CdPr$_2$O$_2$ (I4/mmm, No. 139) was studied in r²SCAN, where its K$_0$ equals 64 GPa.
Within r²SCAN, PbNi$_6$Y$_{12}$ (Im$\bar{3}$, No. 204) is found to have a K$_0$ of 60 GPa.
AlFeTb (Amm2, No. 38) was studied in r²SCAN, where its K$_0$ equals 81 GPa.
Na2SiS3 (Cmc21) was studied in r²SCAN, where its K$_0$ equals 32 GPa.
Within r²SCAN+rVV10, AuPt (R$\bar{3}$m, No. 166) is found to have a K$_0$ of 224 GPa.
Within r²SCAN, MoHf$_4$N$_4$ (I4/m, No. 87) is found to have a K$_0$ of 257 GPa.
Within r²SCAN, RuNb$_4$ (C2/m, No. 12) is found to have a K$_0$ of 202 GPa.
Within r²SCAN+rVV10, SnZnY (P6$_3$/mmc, No. 194) is found to have a K$_0$ of 73 GPa.
Sn$_5$Ag$_6$Ca$_3$ (Immm, No. 71) was studied in r²SCAN+rVV10, where its K$_0$ equals 68 GPa.
Mg$_2$BaSb$_2$ (P$\bar{3}$m1, No. 164) was studied in r²SCAN+rVV10, where its K$_0$ equals 41 GPa.
Within r²SCAN, VLi$_2$F$_6$ (P4$_2$/mnm, No. 136) is found to have a K$_0$ of 57 GPa.
TiHfSe$_4$ (P2/m, No. 10) was studied in r²SCAN+rVV10, where its K$_0$ equals 36 GPa.
Within r²SCAN, rhombohedral AgSbTe$_2$ is found to have a K$_0$ of 52 GPa. In experiments on AgSbTe2 (rocksalt (B1), disordered Ag/Sb, Fm-3m), the bulk modulus is 45 GPa (powder, 300 K, high-pressure X-ray diffraction).
Within r²SCAN, PbTiB$_2$O$_6$ (R$\bar{3}$, No. 148) is found to have a K$_0$ of 123 GPa.
Sn$_2$Mg$_6$La (P4/mmm, No. 123) was studied in r²SCAN, where its K$_0$ equals 48 GPa.
YTlP$_2$Se$_6$ (P2$_1$, No. 4) was studied in r²SCAN+rVV10, where its K$_0$ equals 29 GPa.